crystal & symmetry & system & lab value & functional & remark & result \\
\hline
tetragonal NbNiSi & No. 131 & - & - & DFT-PBE & - & B_0 159 GPa \\
NbMoReS6 & - & neutral vacancy on the S sublattice (V_S) (next to 2 Mo and 1 Nb) in a sheet, 27-atom cell & - & DFT-HSE06 & - & ionisation energy 6.1 eV \\
trigonal Zr3CN2 & No. 164 & Ta-for-Zr substitution (Ta_Zr) (next to 6 N), 1 in 12 & - & MACE-MPA-0 (machine-learned potential) & - & substitution energy 1.6 eV \\
B2 ScAl & - & W-for-Sc substitution (W_Sc), 1 in 16 & - & DFT-r2SCAN & - & substitution energy 2.1 eV \\
ceria (cerium(IV) oxide) & No. 225 & La-for-Ce substitution (La_Ce), 25% La & - & AM05 & doubtful: the moment doesn't fit the electron count, so bands are partly filled on this k-mesh & total spin moment per cell 0.808 Bohr magnetons; maximum local spin moment 0.105 Bohr magnetons \\
wurtzite gallium monoarsenide & No. 186 & (11-20) surface plane, 4.0 Å film & GaAs (F-43m): surface energy = 0.73 J/m² (single crystal, (110) face, indentation bend fracture) & DFT-PBEsol & - & surface energy per unit area 0.5 J/m² \\
CdZnO2 & - & (11-20)-oriented film, about 8 Å thick (on the ordered crystal's own axes), with Sn for the outermost Cd & - & DFT-PBE & - & ionisation energy 5.4 eV \\
indium monoarsenide (InAs) & - & - & longitudinal speed of sound = 4.35 km/s, transverse speed of sound = 2.35 km/s, Debye temperature = 249 K (bulk value) & PET-MAD-S 1.6 (machine-learned potential) & - & longitudinal wave velocity of the polycrystalline aggregate 3.948 km s⁻¹; isotropic aggregate V_S 2.057 km s⁻¹; θ_D from the mean sound velocity 224.6 K \\
tetragonal Ag2AlGaSe4 & No. 82 & - & - & DFT (LDA) & doubtful: it includes the strain energy of another functional's geometry & formation enthalpy -0.5 eV/atom \\
half-Heusler TiPtGe & F-43m & Ni substituting for Pt, 1 in 8 & - & revPBE & - & theoretical largest spacing between adjacent energy levels near the Fermi level 0.879 eV; theoretical HOMO-LUMO gap 0.879 eV \\
MoW3S8 & - & nanosheet & - & DFT-PBE & - & ionisation energy 5.8 eV \\
γ-TaNO & - & (001) surface plane, 6.4 Å film & - & DFT-PBEsol & - & ionisation energy 6.1 eV \\
monoclinic Ti2HfCN2 & No. 8 & neutral vacancy on the N sublattice (V_N) (next to 3 Hf and 3 Ti), under -1.5% of biaxial strain in the (11-20) plane, 24-atom cell & - & DFT (LDA) & - & DOS within ~0.4 eV of E_F 0.335 states/eV per atom \\
monoclinic InGaAl4As4Sb2 & No. 8 & - & - & PET-OMat-S+D3(BJ) (machine-learned potential) & - & atomic volume 26 Å³/atom \\
rhombohedral Cu4Al3 & No. 166 & - & - & DFT-PBEsol & - & DOS within ~0.4 eV of E_F 0.319 states/eV per atom \\
HfZr2N3 & Immm & (001) surface, 4.8 Å film & - & DFT-PBEsol & - & E_vac − E_F 3.2 eV \\
GeBiSbTe4 & - & sheet & - & DFT-PBE & - & lattice parameter a 4.332 Å; average distance from each atom to its closest neighbor 3.031 Å; thickness between the outermost atoms 10.98 Å; average distance d_avg from Te to the 3 nearest atoms 3.030 Å \\
HfSiO4 & Cmmm & (010) surface, 9.8 Å film & - & rSCAN & - & theoretical lowest direct bandgap 1.712 eV \\
Mo2SeSTe2 & - & nanosheet & - & DFT-PBEsol & doubtful: the cell and its end members may not have kept one structure & mixing energy relative to isostructural MoSTe and MoSeTe sheets -2.721 meV/atom \\
monoclinic YLuCl6 & No. 5 & nanosheet, 4 layers & - & PBE+D3(BJ) & - & average distance from each atom to its closest neighbor 2.601 Å; thickness between the outermost atoms 20.88 Å; mean interlayer distance 5.970 Å \\
ReO3-type scandium(III) fluoride & - & neutral vacancy on the F sublattice (V_F), 32-atom cell & - & DFT-PBEsol & - & total spin moment per cell 1 Bohr magnetons; maximum local spin moment 0.212 Bohr magnetons \\
Bi2Te2S & R-3m & sheet, 3 layers & - & HSE06@PBE & - & ionisation energy 5.1 eV \\
wurtzite cadmium(II) telluride & No. 186 & (10-10) surface plane, 3.9 Å film & CdTe (F-43m): electron affinity = 4.28 eV & DFT-PBEsol & - & electron affinity (EA) 3.3 eV \\
monoclinic AgCuS2 & No. 14 & (010) surface plane, 9.5 Å film & - & DFT-PBEsol & - & E_vac − E_F 5.6 eV \\
monoclinic MgZn2O3 & No. 12 & (100) surface plane, 8.9 Å film & - & SevenNet-l3i5 (machine-learned potential) & - & surface energy per unit area 1.6 J/m² \\
orthorhombic Hf3Nb5N8 & No. 38 & - & - & DFT-PBE & - & atomic volume 11 Å³/atom \\
rhombohedral Sc2InAl2N5 & No. 160 & neutral N antisite on the Sc site (N_Sc) (site 1 of 2), 40-atom cell & - & DFT-PBE & - & theoretical largest spacing between adjacent energy levels near the Fermi level 0.658 eV; theoretical HOMO-LUMO gap 0.658 eV \\
hexagonal WMo2C3 & No. 187 & (11-20) surface plane, 5.8 Å film & - & DFT (LDA) & - & theoretical bandgap 0.0 eV \\
trigonal Mo2SeTe3 & No. 156 & Bi-for-Te substitution (Bi_Te) (site 2 of 3), 16.7% Bi & - & PBE0 & doubtful & total spin moment per cell 0.500 Bohr magnetons; maximum local spin moment 0.387 Bohr magnetons \\
rhombohedral GeSb2S4 & No. 160 & neutral vacancy on the Sb sublattice (V_Sb) (site 2 of 2), 28-atom cell, from the pure elements & - & SevenNet-l3i5 (machine-learned potential) & doubtful: it includes the strain energy of another functional's geometry & formation energy E_f 0.4 eV \\
monoclinic Ga3Al5Sb2As6 & No. 8 & - & - & DFT-r2SCAN & - & m_h* (harmonic average over directions) 0.184 mₑ; alloy formation enthalpy from the Cm parent compounds Ga3Al5Sb8 and Ga3Al5As8 19.67 meV/atom \\
rhombohedral Li2TaNbO6 & No. 148 & (11-20) surface plane, 5.2 Å film & - & HSE06@PBE & - & electron affinity (EA) 2.8 eV \\